When Ta2LuYO8 in C2 (+3% [010] uniaxial strain, lateral dimensions fixed) is calculated with PBE0@PBE, the calculated minimum direct band gap is 6.913 eV.

When MoLaRbO5 in P4/nmm (at p = 3 GPa) is calculated with HSE06@PBE, the calculated minimum direct band gap is 5.015 eV.

When ZnMgO2 in P3m1 (under biaxial strain of -1% in the (0001) plane) is calculated with GW (G₀W₀@PBE), the calculated minimum direct band gap is 3.438 eV. In experiments on ZnMgO2 (alloy, P63mc), the band gap is 4.5 eV (film).

We ran DFT-PBE on lanthanum scandate (LaScO3) in C2/m (at p = 12 GPa) and found that its calculated minimum direct band gap is 3.866 eV. When LaScO3 (Pnma) at ambient pressure is measured, the band gap is 6.0 eV (onset of optical conductivity).

We ran HSE06@PBE on GeHf2N4 in P21/m and found that its calculated minimum direct band gap is 2.821 eV.

We ran PBE+D3(BJ) on Al6P5As in P-4m2 (at 3 GPa) and found that its calculated minimum direct band gap is 1.385 eV.

When Cd7SSe2Te4 in Cm (under biaxial strain of +1.6% in the (001) plane) is calculated with PBE0, the calculated minimum direct band gap is 1.811 eV.

We ran B3LYP on SnZnO2 in P4mm (at p = 6 GPa) and found that its calculated minimum direct band gap is 2.611 eV.

When AlScLa2O6 in P4/mmm (at p = 4.5 GPa) is calculated with r²SCANh, the calculated minimum direct band gap is 4.220 eV.

We ran HSE06@PBE on a free-standing 2D crystal of Sn3ZnO4 and found that its calculated minimum direct band gap is 3.512 eV.

We ran DFT-PBE on Zn2CdMgO4 in Cm (under biaxial strain of -1% in the (001) plane) and found that its calculated minimum direct band gap is 0.802 eV.

When HfLaNO2 in Pmma (at p = 3 GPa) is calculated with revTPSS, the calculated minimum direct band gap is 1.254 eV. Experiment gives HfLaNO2 (Pnma) at ambient pressure a band gap of 3.35 eV.

We ran DFT-PBE on PdRb2C2 in P-3m1 (+1.5% (0001) biaxial strain, out-of-plane dimension fixed) and found that its calculated minimum direct band gap is 1.503 eV. Experimentally, unstrained PdRb2C2 (P-3m1) has a smallest direct gap of 2.77 eV (powder, diffuse reflectance).

We ran WC on InGa2N3 in Immm and found that its calculated minimum direct band gap is 0.278 eV.

When CuBiSbCl in R3m (at 1 GPa) is calculated with hybrid DFT (HSE06), the calculated minimum direct band gap is 1.429 eV.

We ran rSCAN on Ge2ZrHfO6 in Pmm2 (at p = 3 GPa) and found that its calculated minimum direct band gap is 2.150 eV.